Simulation summary

According to PBEsol+DMFT, Ni2Si in Fm-3m (on the lattice of Pd2Si) has a maximum long-time d-shell magnetic moment in the paramagnetic phase of 0.095 Bohr magnetons, an instantaneous d-shell moment (maximum over sites) of 1.018 Bohr magnetons and a quasi-particle mass in units of the bare band mass of 1.445.

According to TM, PbCd<sub>2</sub>ZnSe<sub>4</sub> in P1 has an effective mass of electrons of 0.37 m_e.

According to HSE06+D3(BJ), C<sub>5</sub>H<sub>8</sub>F<sub>4</sub>N<sub>2</sub>O in C2/c has a computed energy gap of 6.41 eV.

At the SevenNet-l3i5+D3(BJ) (machine-learned potential) level, In<sub>4</sub>GaSb<sub>5</sub> in I-4 shows a bulk modulus B<sub>0</sub> of 42 GPa.

According to SG4, HgMg2Te3 in Imm2 has a formation enthalpy of -0.52 eV per atom.

According to r2SCAN meta-GGA, PtNiAl<sub>2</sub> in P4/mmm (P4/mmm ordering, 33% unlike pairs) has a volumetric mass density of 9.779 g/cm^3 and a mean nearest-neighbour distance of 2.539 angstrom.

At the PBEsol+D3 level, SrCd<sub>2</sub>As<sub>2</sub> in P-3m1 shows a cell volume per atom of 24.2 A^3/atom.

At the HSE06 hybrid DFT level, CoMnVS<sub>4</sub> in Cm (parallel spins) shows a magnetic moment per atom of 0.43 Bohr magnetons per atom.

At the r2SCAN meta-GGA level, HfAgSi<sub>2</sub> in P4/nmm shows a cell volume per atom of 16.6 A^3/atom.

According to HISS+SOC, GaAl<sub>3</sub>P<sub>3</sub>As in R3m (fixed GaAl<sub>3</sub>P<sub>3</sub>Sb cell) has an effective mass of electrons of 0.33 m_e.

According to PET-OMAD-S (machine-learned potential), CdZn2Bi2 in P-3m1 has a formation enthalpy of 0.12 eV per atom.

According to r2SCAN meta-GGA, LaLu<sub>5</sub>IrS<sub>2</sub> in Amm2 has a cell volume per atom of 23.2 A^3/atom.

At the r2SCAN meta-GGA level, ZnRhSi<sub>2</sub> in P4/nmm (uniaxial strain ∥ [010]: +4.5%, transverse dimensions constant) shows a mean nearest-neighbour distance of 2.458 angstrom, a shortest bond length from Rh to its first coordination sphere of 2.396 angstrom and a maximum first-shell Rh–neighbour separation r<sub>max</sub> of 2.758 angstrom.

According to PET-OMat-S (machine-learned potential), Ga<sub>7</sub>As<sub>6</sub>Sb in R3m (biaxially strained by +3% in the (0001) plane) has a cell volume per atom of 25.9 A^3/atom.

According to HSE06@PBE, Na4HgP2 in R-3m (+1.5% uniaxial strain along [0001]) has a computed energy gap of 1.55 eV.

At the vdW-DF3-opt2 level, SbS in P-3m1 (+1% biaxial strain in the (0001) plane, other dimensions held) shows a computed energy gap of 0.00 eV.

According to r²SCAN+rVV10, CO2-III in Cmce (at 4 GPa) has a cell volume per atom of 11.0 A^3/atom. In the lab, CO2 (Pa-3) at ambient pressure shows a volume of 14.82 Å³/atom (150 K, diffraction).

According to DFT (PBEsol), TiAl<sub>5</sub>TaRe<sub>2</sub> in Cm has a cell volume per atom of 15.1 A^3/atom.

At the r²SCAN+D3(BJ) level, C6N6O3 in P21 (+2.25% biaxial strain in the (001) plane) (remark: doubtful: the cell may not be fully relaxed) shows a lattice strain perpendicular to the (001) planes of -2.101 %.

At the r²SCAN+D3(BJ) level, O in P4<sub>2</sub>/mnm (under an applied pressure of 8 GPa) shows a magnetic moment per atom of 1.00 Bohr magnetons per atom.

According to DFT (PBEsol), CoAg6Cu5 in Immm (on the lattice of CoPt6Cu5) has a magnetic moment per atom of 0.12 Bohr magnetons per atom.

At the EAM (force field) level, Mo<sub>4</sub>Ag in I4/m shows an elastic stiffness c44 of 100.5 GPa, a Poisson's ratio (Voigt–Reuss–Hill average) of 0.280, a longitudinal wave velocity of the polycrystalline aggregate of 5.659 km/s, an aggregate shear-wave velocity V<sub>S</sub> of 3.130 km/s and an elastic Debye temperature θ<sub>D</sub> of 410.5 K.

At the r2SCAN meta-GGA level, Gd<sub>2</sub>Mn<sub>2</sub>O<sub>7</sub> in C2/m (-1.2% [100] uniaxial strain) shows a cell volume per atom of 14.7 A^3/atom.

According to HSE06+D3(BJ), C<sub>14</sub>H<sub>16</sub>N<sub>2</sub>Te<sub>6</sub> in P-1 (under an applied pressure of 4 GPa) has a computed direct band gap of 1.099 eV and a direction-averaged hole mass m<sub>h</sub> (harmonic mean) of 1.225 m_e.

According to optB88-vdW, TiTe<sub>3</sub>Se in Ama2 has a computed energy gap of 0.00 eV.

At the DSH level, GdAgOSe in P4/nmm shows a magnetic moment per atom of 1.75 Bohr magnetons per atom.

At the WC level, Mg<sub>2</sub>Ti<sub>2</sub>Ir<sub>2</sub>InAl in P-4m2 (biaxially strained by -0.5% in the (001) plane) (remark: doubtful) shows an effective mass of electrons of 1.70 m_e.

According to DFT (PBEsol), In<sub>2</sub>BiSb in P2<sub>1</sub>/m (biaxially strained by -0.75% in the (100) plane) (remark: doubtful) has a N(E) within ~0.2 eV of E<sub>F</sub> of 0.278 states/eV per atom and an elastic strain energy of 0.556 meV/atom.

At the DFT (PBEsol) level, Co2Ni2Cu3 in Imm2 (remark: without LO-TO splitting) shows a highest Γ-point phonon frequency of 286 1/cm.

At the MACE-MPA-0 (machine-learned potential) level, CsRb<sub>3</sub>Pd<sub>2</sub>H<sub>8</sub> in P-4 (under an applied pressure of 1 GPa) shows a cell volume per atom of 21.0 A^3/atom.

According to r2SCAN meta-GGA, ZnPbHg<sub>4</sub>S<sub>2</sub>Se<sub>4</sub> in Cm has a formation enthalpy of -0.35 eV per atom.

At the r²SCAN+rVV10 level, MgAg<sub>2</sub>GeSe<sub>4</sub> in C2 shows an energy at which optical absorption first reaches 10 per micrometre of 1.922 eV, an optical reflectance for 589 nm light of 31.61 %, a refractive index at a wavelength of 589 nm of 3.178, a 589 nm extinction coefficient of 1.063, a refractive index at a wavelength of 193 nm of 2.403 and a 193 nm extinction coefficient of 1.791.